DFT results

| Compound | Space group | System | Theory | Remark | Result | measured |
|---|---|---|---|---|---|---|
| tetragonal CrPt₆Zr | P4/mmm, No. 123 | - | r2SCAN | - | volume 15.6 A^3/atom | - |
| SiSn | I-4 | +1.6% biaxial strain in the (001) plane | GFN1-xTB (tight binding) | - | volume 27.1 A^3/atom | - |
| orthorhombic Co₂₀Cu₂FeMn | Amm2, No. 38 | - | PBEsol | doubtful | enthalpy of formation 0.05 eV per atom | - |
| tetragonal Co₃Hf₈Ni | P4/mmm, No. 123 | +2.25% (001) biaxial strain, out-of-plane dimension fixed | PBEsol+DMFT | - | maximum PM-phase persistent d-shell moment 0.694 Bohr magnetons; largest equal-time local magnetic moment of any d shell 1.544 Bohr magnetons; QP mass enhancement 1.691 | - |
| Sr2AgHgBi2 | P3m1 | +0.75% biaxial strain in the (0001) plane | MS1 | - | near-Fermi-level density of states (DOS, window half-width ≈ 0.4 eV) 0.264 states/eV per atom | - |
| hexagonal Ge₆Pt₆Ti | P6/mmm, No. 191 | - | HSE06 | doubtful: it includes the strain energy of another functional's geometry | enthalpy of formation -0.32 eV per atom | - |
| cubic IrPdTi₆ | Pm3̄, No. 200 | - | PBEsol | - | volume 15.4 A^3/atom | - |
| triclinic C₆H₆AlIO₂ | P1̄, No. 2 | - | HSE06+D3 | - | computed Eg^dir 4.210 eV | - |
| Pb4Ge3Sn | Cmm2 | +1% biaxial strain in the (100) plane | r2SCAN | - | volume 33.8 A^3/atom | - |
| monoclinic Ba₂BiLaO₆ | C2/m, No. 12 | - | HSE06 | - | computed Eg^dir 3.649 eV | band gap = 1.6 eV (optical absorption) |
| InNbO4 | P2/c | +2% biaxial strain in the (001) plane | PET-MAD-S 1.6 (machine-learned potential) | - | energy relative to the unstrained structure 7.756 meV/atom; average of the two in-plane principal stresses (tension taken as positive) 5.017 GPa | - |
| monoclinic Na₂PS₂ScSe₂ | P2/m, No. 10 | - | HSE06 | - | density ρ 3.427 g/cm^3; average nearest-neighbor distance 2.638 angstrom; lattice constant a 6.564 angstrom; lattice constant b 3.763 angstrom; c-axis lattice parameter 7.066 angstrom; β (conventional cell) 107.2 deg | - |
| trigonal ordered WSe₁.₅Te₀.₅ | P3m1, No. 156 | - | r2SCAN+rVV10 | - | enthalpy of formation -0.45 eV per atom | - |
| rhombohedral NiS₆Ti₃ | R3̄, No. 148 | biaxial ε∥ = +0.8%, (0001) plane | BEEF-vdW | - | computed band gap 0.00 eV | unstrained Ni0.3333TiS2 (alloy): band gap = 0 eV (a metal, no gap) |
| HfNi2Ru4Zn | Amm2 | -1.5% biaxial strain in the (001) plane | PBEsol | - | near-Fermi-level density of states (DOS, window half-width ≈ 0.2 eV) 0.908 states/eV per atom; energy relative to the unstrained structure 6.621 meV/atom; average of the two in-plane principal stresses (tension taken as positive) -5.371 GPa | - |
| tetragonal AcInOSe₂ | P4/nmm, No. 129 | lattice fixed to that of AcInOS₂ | HSE06 | - | computed Eg^dir 1.449 eV; hole conductivity effective mass (directional harmonic mean) 0.481 mₑ | - |
| trigonal Ge₂O₆Zr | P3̄1m, No. 162 | - | r2SCAN | - | C13 156.7 GPa; C33 324.6 GPa; C44 149.8 GPa; Poisson's ratio (Voigt–Reuss–Hill average) 0.273; longitudinal acoustic velocity (polycrystalline average) 8.304 km/s; speed of sound (shear waves, polycrystal) 4.641 km/s | - |
| trigonal AlPSSn | P3m1, No. 156 | - | DD-RSH-CAM | - | computed Eg^dir 1.871 eV | - |
| cubic Ga₂Rh | Fm3̄m, No. 225 | - | WC | - | near-Fermi-level density of states (DOS, window half-width ≈ 0.2 eV) 0.484 states/eV per atom; average electron speed at the Fermi level 8.276 10⁵ m/s | - |
| tetragonal AgIr₆Rh | P4/mmm, No. 123 | - | optB88-vdW | - | volume 14.9 A^3/atom | - |
| TaMnIr2 | Pmmm | +1.5% biaxial strain in the (001) plane | LDA | not the ground state | net magnetic moment μ 0.00 Bohr magnetons per atom | - |
| trigonal CrN₃VZr | P3m1, No. 156 | +1.5% (0001) biaxial strain, out-of-plane dimension fixed | LDA | - | near-Fermi-level density of states (DOS, window half-width ≈ 0.2 eV) 0.553 states/eV per atom; spin polarization around the Fermi energy 0.13 %; maximum site-projected spin moment 1.814 Bohr magnetons; magneto-crystalline anisotropy energy per atom (positive values indicate an easy axis) 0.000 meV/atom; magnetocrystalline anisotropy energy density (positive for an easy axis) -0.003 MJ/m³; orbital moment m_orb of the most strongly magnetic element -0.021 Bohr magnetons | - |
| orthorhombic AsGa₄PSb₂ | Amm2, No. 38 | under 1.5 GPa | PBEsol | doubtful: the gap is so narrow that the bands may be crossed or inverted | computed Eg^dir 0.038 eV | - |
| tetragonal Br₂FHPb₂ | P4̄m2, No. 115 | - | HSE06 | - | computed band gap 3.11 eV | - |
| LuCuO3 | Pm-3m | - | PBEsol | - | Poisson's ratio (Voigt–Reuss–Hill average) 0.319; longitudinal acoustic velocity (polycrystalline average) 5.884 km/s; speed of sound (shear waves, polycrystal) 3.033 km/s; Debye characteristic temperature from elastic data 465.0 K | - |
| NiPtBi3 | P21/m | at 2 GPa | HSE06 | - | volume 22.5 A^3/atom | - |
| CSe2 | P42/mnm | at 1 GPa | rVV10 | - | computed band gap 1.57 eV | - |
| orthorhombic Ag₃GaSr₄ | Pmm2, No. 25 | lattice fixed to that of Sr₄Zn₃Ga | PET-MAD-S 1.6 (machine-learned potential) | - | bulk modulus 35 GPa | - |
| monoclinic ordered RuGe₀.₄Si₀.₆ | P2/m, No. 10 | - | MACE-MPA-0 (machine-learned potential) | - | bulk modulus 291 GPa | - |
| tetragonal OZr₂ | P4₂/mnm, No. 136 | - | PBEsol | - | computed band gap 0.00 eV | - |
| tetragonal Br₂Cl₄CsNbRb | I4̄m2, No. 119 | uniaxial strain ε = +1.5% along [001] | r2SCAN | - | mean lateral strain ε_lat -0.425 % | - |
| orthorhombic Fe₅Pb | Cmmm, No. 65 | - | PET-OMat-S (machine-learned potential) | - | shear modulus (VRH average) 51.19 GPa; E_Hill 133.0 GPa; Poisson's ratio (Voigt–Reuss–Hill average) 0.299; longitudinal acoustic velocity (polycrystalline average) 4.275 km/s; speed of sound (shear waves, polycrystal) 2.288 km/s; Debye characteristic temperature from elastic data 317.5 K | - |